{"formula": "TiRuIrAl", "sg": "P4mm", "case": "uniaxial strain ∥ [110]: -1%", "xc": "PBEsol", "remark": "without LO-TO splitting", "top optical phonon [cm-1]": 409}
{"formula": "SnPt2S6", "sg": "P-3m1", "xc": "rev-vdW-DF2", "remark": "without LO-TO splitting", "top optical phonon [cm-1]": 345}
{"formula": "RuTaO4", "sg": "Cmmm", "xc": "PET-OMat-S (machine-learned potential)", "remark": "without LO-TO splitting", "top optical phonon [cm-1]": 704}
{"formula": "Ge7Si", "sg": "P3m1", "case": "uniaxial strain ∥ [11-20]: -0.75%", "xc": "Tersoff (force field)", "remark": "without LO-TO splitting", "top optical phonon [cm-1]": 426}
{"formula": "Mg2ZnO3", "sg": "P-3m1", "case": "+1.5% biaxial strain in the (0001) plane, other dimensions held", "xc": "PBEsol", "remark": "without LO-TO splitting", "top optical phonon [cm-1]": 593}
{"formula": "InGaAlAs3", "sg": "P3m1", "xc": "SevenNet-l3i5 (machine-learned potential)", "remark": "without LO-TO splitting", "top optical phonon [cm-1]": 334}
{"formula": "magnesium germanium nitride (MgGeN2)", "sg": "R3m", "case": "(0001) biaxial strain, ε = +1%", "xc": "PET-OMAD-S (machine-learned potential)", "remark": "without LO-TO splitting", "top optical phonon [cm-1]": 804}
{"formula": "GeBi2Te4", "sg": "R-3m", "case": "(0001) biaxial strain, ε = -3%", "xc": "GFN1-xTB (tight binding)", "remark": "without LO-TO splitting", "top optical phonon [cm-1]": 193, "experiment": "unstrained GeBi2Te4 (R-3m): highest zone-centre phonon = 159.8 cm⁻¹ (single crystal, 4 K, Raman scattering)"}
{"formula": "Au2BiAlO4", "sg": "P-3m1", "xc": "MACE-MPA-0 (machine-learned potential)", "remark": "without LO-TO splitting", "top optical phonon [cm-1]": 627}
{"formula": "MgAuZn2", "sg": "Fm-3m", "xc": "PBEsol", "remark": "without LO-TO splitting", "top optical phonon [cm-1]": 250}
{"formula": "hexagonal WSi2", "sg": "P6222", "case": "-3.6% biaxial strain in the (0001) plane, other dimensions held", "xc": "PBE", "remark": "without LO-TO splitting", "top optical phonon [cm-1]": 466, "experiment": "WSi2 (I4/mmm): highest zone-centre phonon = 450 cm⁻¹ (film, Raman scattering)"}
{"formula": "Sc8P3I3", "sg": "C2/m", "xc": "SevenNet-0 (machine-learned potential)", "remark": "without LO-TO splitting", "top optical phonon [cm-1]": 310}